DFT results

crystal	symmetry	system	functional	result	measured
SnSi3O8	Immm	-	DFT-LDA	calculated energy band gap 3.54 eV	-
Al3Ga3NP5	Cm	uniaxially strained by +2% along [010]	PBE0@PBE	calculated energy band gap 1.32 eV	-
CuS	Fm-3m	on the lattice of CuSe	DFT (PBE)	electronic density of states near the Fermi level (within about 0.2 eV) 0.670 states/eV per atom; mean Fermi velocity ⟨v_F⟩ 6.342 10⁵ m/s	-
GaIn3Se4	P3m1	-	PBE+D3(BJ)	volume per atom 28.2 Å³/atom	-
Se7Sn2TeW2	P3m1	-	r2SCAN+rVV10	calculated energy band gap 0.00 eV	-
InGa3AlSb5	Imm2	-	SevenNet-0 (machine-learned potential)	volume per atom 31.4 Å³/atom	-
Al5Ti3	Pmmm	uniaxially strained by -2% along [100]	EAM (force field)	E_strain 2.455 meV atom⁻¹; applied uniaxial stress (σ > 0 for tension) -2.333 GPa	-
MoS2Te2W	Cm	biaxial ε_∥ = -0.75%, (100) plane	r2SCAN+D3(BJ)	distance from W to its farthest first-shell neighbor 2.384 Å; lattice strain Δd/d_0 of the (100) planes 0.511 %	-
PtNiGeSi	P21/m	+3% uniaxial strain along [010]	DFT (r2SCAN)	length of lattice vector a 5.258 Å; b lattice parameter 3.650 Å; length of lattice vector c 5.995 Å; theoretical density 10.23 g/cm^3; mean nearest-neighbour (NN) spacing 2.372 Å; d_min(Pt–first shell) 2.410 Å	-
CoF4In2	I4/mmm	-	DFT (PBEsol)	calculated energy band gap 0.00 eV	-
SSeW	P-3m1	-	GW (G0W0 from PBE)	calculated energy band gap 1.13 eV	SSeW (P3m1): optical gap = 1.89 eV (film, 1 layer, 4 K, reflectance contrast and photoluminescence)
AgIrMo4Pt2	Pmm2	biaxial ε_∥ = +1.5%, (001) plane	DFT-LDA	electronic density of states near the Fermi level (within about 0.2 eV) 0.733 states/eV per atom; E_strain 12.31 meV atom⁻¹; direction-averaged in-plane stress σ_ip (positive for tension) 8.491 GPa	-